compound & symmetry & case & measured & theory & remark & result \\
\hline
As2 Ni2 Ti1 & P$\bar{3}$m1 & - & - & HSE06 & - & theoretical energy band gap 0.00 eV \\
divanadium hydride & C222 & - & - & SOGGA & - & lowest zone-center optical phonon frequency (negative if imaginary) 203.9 cm^-1 \\
Ge1 Si9 Sn2 & P3m1 & - & - & HSE06 & - & volume 22.5 Å³ per atom \\
WC-type tungsten mononitride & - & - & - & optB86b-vdW & without LO-TO splitting & ω$_{max}$(Γ) 489 cm^-1 \\
Cd4 Pb1 S5 & R3m & - & - & PBEsol & without LO-TO splitting & ω$_{max}$(Γ) 300 cm^-1 \\
Ni2AgGa2 & P-3m1 & on the lattice of Pt2AgGa2 & - & r2SCAN-L & - & electronic DOS in a window of about ±0.2 eV centered on the Fermi energy 0.568 states/eV per atom \\
wurtzite aluminum monophosphide & P6$_{3}$mc & biaxially strained by +1% in the (0001) plane & - & GFN1-xTB (tight binding) & - & volume 21.8 Å³ per atom \\
Ag2 Cs1 Rb1 Se2 & P4mm & lattice parameters set to CsRbNa$_{2}$Se$_{2}$ values & - & r2SCAN+D3(BJ) & doubtful & ε$_{∞}$ (isotropic average) 5.380; static refractive index n(0) averaged over directions 2.320 \\
Al1 Pt2 Ti1 & Fm$\bar{3}$m & - & - & EAM (force field) & - & elastic modulus C$_{11}$ 128.7 GPa; elastic modulus C$_{12}$ 147.2 GPa; elastic modulus C$_{44}$ 58.54 GPa \\
Al1 Mo1 & Cmcm & - & - & mBEEF & - & electronic DOS in a window of about ±0.2 eV centered on the Fermi energy 0.704 states/eV per atom; Fermi velocity averaged over the Fermi surface 3.626 10⁵ m/s \\
C-type lutetium disilicate & - & - & - & PBEsol+D3(BJ) & - & ΔH$_{f}$ -3.34 eV/atom \\
strontium nitride chloride & P6$_{3}$/mmc & - & - & HSE06 & - & theoretical min. direct gap 3.039 eV \\
H1 Mo2 & I4$_{1}$/amd & lattice parameters set to V$_{2}$H values & - & HSE06 & - & theoretical energy band gap 0.00 eV \\
Ni2AuAg3 & P4/mmm & - & - & optB86b-vdW+SOC & - & total magnetic moment per atom 0.07 μB per atom \\
Ge2 In1 O7 Sc1 & C2 & - & - & r2SCAN & - & electron band mass 0.39 m_e \\
Ag1 Ti4 Zn1 & P4/mmm & - & - & r2SCAN+D3(BJ) & - & electronic DOS in a window of about ±0.4 eV centered on the Fermi energy 0.702 states/eV per atom \\
Al4 Pt2 Ru1 & R$\bar{3}$m & +1% uniaxial strain parallel to [0001] & - & LDA & - & electronic DOS in a window of about ±0.2 eV centered on the Fermi energy 0.261 states/eV per atom \\
Al2 N1 P1 & P$\bar{4}$m2 & -2.4% [100] uniaxial strain, lateral dimensions fixed & - & LDA & doubtful: the average over energy may be far from the value at the Fermi level itself, and can even change the other way & electronic DOS in a window of about ±0.2 eV centered on the Fermi energy 0.126 states/eV per atom \\
Al1 C1 Ti3 & Pm$\bar{3}$m & biaxially strained by -1.2% in the (001) plane & - & r2SCAN & - & lowest zone-center optical phonon frequency (negative if imaginary) 221.6 cm^-1 \\
cubic BaZrO3 & Pm-3m & +3% shear strain between [110] and [001] & unstrained BaZrO3 (cubic perovskite, Pm-3m): highest zone-centre phonon 516 cm⁻¹ (single crystal, infrared reflectivity with Kramers-Kronig analysis) & r2SCAN & without LO-TO splitting & ω$_{max}$(Γ) 505 cm^-1 \\
Au1 Ni1 & P4/nmm & at 2 gigapascals & - & WC & - & electronic DOS in a window of about ±0.2 eV centered on the Fermi energy 1.083 states/eV per atom; Fermi velocity averaged over the Fermi surface 2.359 10⁵ m/s; spin polarisation in the vicinity of the Fermi level -62.78 %; max. atomic spin moment m$_{s}$ 0.532 Bohr magnetons \\
theta-manganese mononitride & I4/mmm & biaxially strained by +1.6% in the (001) plane & - & LDA & - & total magnetic moment per atom 0.00 μB per atom \\
Br6 Sn1 Zr1 & R$\bar{3}$ & - & - & HSEsol & - & volume 31.6 Å³ per atom \\
Hf1 La1 P2 & R$\bar{3}$m & - & - & PET-MAD-S 1.6 (machine-learned potential) & - & bulk modulus 98 GPa \\